First-principles data

According to r²SCAN, Nb substituting for Zn in wurtzite ZnS (P63mc) (1 in 18) has a lattice constant a of 3.833 Å, a lattice constant c of 6.241 Å, a mean distance from the doped site to its 4 nearest neighbours of 2.469 Å and a change in volume per atom of 1.376 %. At the r²SCAN level, Ge_{As} (site 3 of 4) in Al3As4Ga4Sb3 (P1) (1 in 8) shows a lattice constant a of 4.113 Å, a lattice constant b of 9.366 Å, a lattice constant c of 10.23 Å, a mean distance from the doped site to its 4 nearest neighbours of 2.446 Å and a change in volume per atom of 0.087 %. At the r²SCAN+rVV10 level, In_{Mo} in MoS2Te2Zr (P3m1) (1 in 4) shows a lattice constant a of 3.643 Å, a lattice constant c of 13.01 Å, a mean distance from the doped site to its 6 nearest neighbours of 2.812 Å and a change in volume per atom of 3.942 %. At the HSE level, tetragonal BaTiO3 (P4mm) shows a lattice constant a of 3.955 Å and a lattice constant c of 4.109 Å. In the lab, it shows a = 3.992, c = 4.036 Å (ferroelectric tetragonal perovskite, 300 K). According to r²SCAN, tetragonal InTe (I4/mcm) has a lattice constant a of 8.607 Å and a lattice constant c of 7.211 Å. In experiments on it, a = 8.437, c = 7.139 Å (TlSe type, tetragonal). According to r²SCAN, chalcopyrite AlCuS2 has a lattice constant a of 5.295 Å and a lattice constant c of 10.48 Å. Experiment gives it a = 5.323, c = 10.44 Å (chalcopyrite, 298 K). At the r²SCAN level, Al2Ga5InN8 (C222) shows a lattice constant a of 9.053 Å, a lattice constant b of 9.057 Å and a lattice constant c of 4.525 Å. According to r²SCAN, Ta substituting for Ga in alpha-Ga2O3 (R-3c) (1 in 16) (remark: doubtful: the run may have ended in a false, metastable or unconverged electronic or spin state) has a lattice constant a of 5.029 Å, a lattice constant c of 13.57 Å, a mean distance from the doped site to its 6 nearest neighbours of 2.080 Å and a change in volume per atom of 2.776 %.